Compound & Space group & System & Theory & Result & experimental value \\
\hline
PtS & P42/mmc & +1% biaxial strain in the (001) plane & r2SCAN & computed minimum direct band gap 0.859 eV & PtS (tetragonal, B17, P42/mmc): band gap = 0.64 eV (polycrystal, thermal gap, p-type) \\
AlSb & Cmcm & - & PBEsol & calculated density 5.480 g/cm³; mean NN distance 2.818 Å; unit-cell parameter a 5.634 Å; lattice parameter b 5.901 Å; unit-cell edge length c 16.27 Å; avg. NN distance at the Al site (8 neighbors) 2.989 Å & AlSb (sphalerite, F-43m): density = 4.218 g/cm³ \\
Y3NbO7 & Cmmm & at 5 GPa & HSE06@PBE & computed minimum direct band gap 4.779 eV & - \\
NiPtCoFe & Pmmm & P = 4.5 GPa & WC & magnetization M 1.37 Bohr magnetons per atom & NiPtCoFe (alloy, Fm-3m) at ambient pressure: saturation moment per atom = 1.452 μB (50 K, isothermal magnetization) \\